Formula  Space group  System  Method  Remark  Result  experiment
VW2B2  P4/mbm, tetragonal  neutral tungsten monovacancy (v(W)), cell size N_atoms = 30  PBEsol  -  electronic density of states near the Fermi level (within about 0.4 eV) 0.423 states/eV per atom  -
Tl2PtCl5Br  I4mm  -  r2SCAN+rVV10  doubtful  direction-averaged hole mass m_h (harmonic mean) 1.302 m_0  -
MgIn2GeO6  R3, rhombohedral  neutral magnesium antisite on the indium site (Mg(In)) (site 1 of 2), 40-atom supercell, elemental reference states  SevenNet-0 (machine-learned potential)  -  E_f -1.4 eV  -
Ta4RhCo  P4/mcc  -  optPBE-vdW  doubtful: it includes the strain energy of another functional's geometry  E_form -0.3 eV per atom  -
NiSn2  Pnma  (010) surface, 8.0 Å film  r2SCAN+rVV10  -  E_vac − E_F 4.5 eV  -
MgO2 (magnesium peroxide)  Pa-3, cubic  (110) facet, 5.1 Å thick layer  r²SCAN  -  calculated E_gap 2.6 eV  MgO2 (Pa-3): optical gap 4.41 eV (nanostructure, UV-Vis absorption)
ScNbPd14  P4/mmm  -  r²SCAN  -  electronic density of states near the Fermi level (within about 0.4 eV) 0.921 states/eV per atom  -
CdI2-type zirconium ditelluride  -  magnesium dopant on a zirconium site (Mg(Zr)), sublattice concentration 1/9  r²SCAN  doubtful: it includes the strain energy of another functional's geometry  ΔE_sub 2.0 eV  -
TiHf2S6  P-31m, trigonal  two-dimensional crystal, 1L  rev-vdW-DF2  -  E_form -1.6 eV per atom  -
Ga5PSb4  Imm2  (100) surface, 8.5 Å film  HSE06  -  calculated minimum vertical band gap 1.338 eV  -
Ga4AlPSb4  R3m, rhombohedral  silicon dopant on a gallium site (Si(Ga)) (site 3 of 4), sublattice concentration 1/12  PBEsol  doubtful: it relaxed to a cell whose proportions differ from the given one's by over 8%  ΔE_sub 1.1 eV  -
K2MnI5  I4mm  (100) surface, 12.5 Å film  vdW-DF  -  highest spin moment of any atom 4.067 μ_B  -